Simulation summary

Task: estimate the r2SCAN meta-GGA result for cubic ordered Rb0.5K0.5Cl in No. 225.
Answer: volume 29 Å³ per atom

Q: What does r2SCAN meta-GGA give for tetragonal Ti5V3 in No. 123?
A: The volume is 16 Å³ per atom.

Task: estimate the MACE-MPA-0 (machine-learned potential) result for monoclinic Co5Ge in No. 10.
Answer: volume 11 Å³ per atom

Task: estimate the optPBE-vdW result for orthorhombic Cs2PbO3 in No. 36.
Answer: volume 24 Å³ per atom

Task: estimate the r2SCAN meta-GGA result for ZnTe in F-43m (at 6 GPa).
Answer: volume 26 Å³ per atom
In experiments on ZnTe (F-43m) at ambient pressure, the volume is 28.22 Å³/atom (diffraction).

Q: What does DFT (PBEsol) give for trigonal ordered Cd0.75Mg0.25S0.25Te0.75 in No. 156?
A: The volume is 31 Å³ per atom.

Task: estimate the r²SCAN+SOC result for rhombohedral Pb2Zn5S5Te2 in No. 160.
Answer: volume 26 Å³ per atom

Task: estimate the DFT (PBEsol) result for monoclinic ordered Si0.5Ge0.5 in No. 8 (P = 3 GPa).
Answer: volume 21 Å³ per atom

Task: estimate the HISS result for triclinic ordered Ag2SnSTe1.5Se0.5 in No. 1.
Answer: volume 29 Å³ per atom

Task: estimate the DFT-LDA result for monoclinic KSnF3 in No. 11.
Answer: volume 18 Å³ per atom
Experiment gives KSnF3 (P-1) a volume of 19.00 Å³/atom (293 K, diffraction).

Q: What does SevenNet-0 (machine-learned potential) give for tetragonal Ba2SrMgO in No. 123?
A: The volume is 34 Å³ per atom.

Q: What does DFT-LDA give for tetragonal Zr2NiAl8 in No. 123?
A: The volume is 16 Å³ per atom.

Q: What does DFT (PBEsol) give for V2AgCu in P4mm?
A: The volume is 14 Å³ per atom.

Task: estimate the DFT (PBEsol) result for AcScF6 in R-3m (at 8 GPa).
Answer: volume 13 Å³ per atom

Q: What does r2SCAN meta-GGA give for orthorhombic BaCdSn in No. 44?
A: The volume is 32 Å³ per atom.

Q: What does DFT (PBEsol) give for rhombohedral Mg4SnSe2Te3 in No. 160 ((0001)-plane biaxial strain: +1%)?
A: The volume is 25 Å³ per atom.

Task: estimate the HSE03 result for trigonal CaCu2AgZn2 in No. 164.
Answer: volume 18 Å³ per atom

Task: estimate the MACE-MPA-0 (machine-learned potential) result for Zr2Ag3 in P4/nmm.
Answer: volume 20 Å³ per atom

Task: estimate the r2SCAN meta-GGA result for triclinic CaMg2ZnBi2N6 in No. 1.
Answer: volume 15 Å³ per atom

Task: estimate the optB88-vdW result for trigonal P2Se3 in No. 164.
Answer: volume 23 Å³ per atom

Task: estimate the MACE-MPA-0 (machine-learned potential) result for spinel CdIn2O4 in No. 227 ((111)-plane biaxial strain: +2.4%).
Answer: volume 15 Å³ per atom
In experiments on unstrained CdIn2O4 (Fd-3m), the volume is 13.75 Å³/atom (diffraction).

Task: estimate the DFT (PBEsol) result for wurtzite GaN in P63mc (+1.2% uniaxial strain along [1-100]).
Answer: volume 11 Å³ per atom
When unstrained GaN (P63mc) is measured, the volume is 11.52 Å³/atom (diffraction).

Q: What does r2SCAN meta-GGA give for FrK3Br4 in Cmmm?
A: The volume is 40 Å³ per atom.

Q: What does DFT (PBEsol) give for trigonal La3YS6 in No. 156?
A: The volume is 25 Å³ per atom.

Q: What does PET-OMAD-S (machine-learned potential) give for thortveitite-type In2Ge2O7 in C2/m (+0.5% biaxial strain in the (001) plane)?
A: The volume is 13 Å³ per atom.
As measured, unstrained In2Ge2O7 (C2/m) has a volume of 12.73 Å³/atom (300 K, diffraction).

Task: estimate the r2SCAN meta-GGA result for cubic Hf2MoFe in No. 225.
Answer: volume 17 Å³ per atom

Task: estimate the DFT-LDA result for triclinic TiNi2Al9 in No. 2.
Answer: volume 14 Å³ per atom

Q: What does DFT-LDA give for hexagonal AlNb2B6 in No. 191?
A: The volume is 9 Å³ per atom.

Q: What does r2SCAN meta-GGA give for Mg4SiGeO8 in P3m1?
A: The volume is 11 Å³ per atom.

Task: estimate the DFT (PBEsol) result for monoclinic ordered Cd0.25Zn0.75S0.75Te0.25 in No. 8 (under uniaxial strain of +1.5% in the [100] direction).
Answer: volume 23 Å³ per atom

Q: What does TPSS give for hexagonal CsY2TlSe4 in No. 187?
A: The volume is 31 Å³ per atom.

Q: What does SevenNet-l3i5 (machine-learned potential) give for tetragonal ordered Mg0.6Zn0.4Te in No. 119?
A: The volume is 33 Å³ per atom.